Computed values

1. Sc4S3O3 [C2], on the lattice of Ti4S3O3: r2SCAN meta-GGA (remark: without LO-TO splitting) top zone-centre optical mode 710 1/cm
2. zirconium(IV) oxide [P42/nmc], +3% shear strain between [100] and [001]: r2SCAN meta-GGA (remark: without LO-TO splitting) top zone-centre optical mode 649 1/cm [measured: unstrained ZrO2 (tetragonal, P42/nmc): highest zone-centre phonon = 648 cm⁻¹ (powder, Raman spectroscopy)]
3. germanium diphosphide [Pa-3], at 4 GPa: DFT (PBEsol) (remark: without LO-TO splitting) top zone-centre optical mode 484 1/cm
4. L12 Fe3Ga: vdW-DF2 (remark: without LO-TO splitting) top zone-centre optical mode 258 1/cm
5. MoNAs [C2/m]: PET-MAD-S 1.6 (machine-learned potential) (remark: without LO-TO splitting) top zone-centre optical mode 641 1/cm
6. ZrS3 [P21/m], +2% uniaxial strain along [100], other dimensions held: HSE06+D3 (remark: without LO-TO splitting) top zone-centre optical mode 560 1/cm [measured: unstrained ZrS3 (P21/m): highest zone-centre phonon = 530 cm⁻¹ (298 K, Ag mode, Raman)]
7. FePSe [Pmn21]: MACE-MPA-0 (machine-learned potential) (remark: doubtful: it relaxed to a cell whose proportions differ from the given one's by over 8%; without LO-TO splitting) top zone-centre optical mode 338 1/cm
8. ZrNb3C3 (zirconium niobium carbide) [R3m]: r2SCAN meta-GGA (remark: without LO-TO splitting) top zone-centre optical mode 650 1/cm
9. zinc-blende copper monoxide, -1.2% uniaxial strain along [110]: MACE-MPA-0 (machine-learned potential) (remark: without LO-TO splitting) top zone-centre optical mode 304 1/cm [measured: unstrained CuO (monoclinic (tenorite), C2/c): highest zone-centre phonon = 625 cm⁻¹ (powder, 300 K, Raman spectroscopy)]
10. NbMo2Se2Te4 [P3m1], -1.5% biaxial strain in the (0001) plane: r2SCAN+rVV10 (remark: without LO-TO splitting) top zone-centre optical mode 301 1/cm
11. ZnSiP2 [Pna21]: r2SCAN meta-GGA (remark: without LO-TO splitting) top zone-centre optical mode 501 1/cm [measured: ZnSiP2 (I-42d): highest zone-centre phonon = 494 cm⁻¹ (optical phonon spectroscopy)]
12. Au4BP [P4/mmm]: DFT (PBEsol) (remark: without LO-TO splitting) top zone-centre optical mode 261 1/cm
13. La6AsP3Se2 [C2], +0.8% biaxial strain in the (100) plane: r2SCAN meta-GGA (remark: without LO-TO splitting) top zone-centre optical mode 255 1/cm
14. Mg2PN3 [Cmc21], -2% biaxial strain in the (100) plane: r2SCAN meta-GGA (remark: without LO-TO splitting) top zone-centre optical mode 1017 1/cm
15. LaAgTe (lanthanum silver telluride) [P4/nmm], +1.5% uniaxial strain along [100]: PET-MAD-S 1.6 (machine-learned potential) (remark: without LO-TO splitting) top zone-centre optical mode 133 1/cm
16. B19 MoRh [Pmma]: r2SCAN meta-GGA (remark: without LO-TO splitting) top zone-centre optical mode 218 1/cm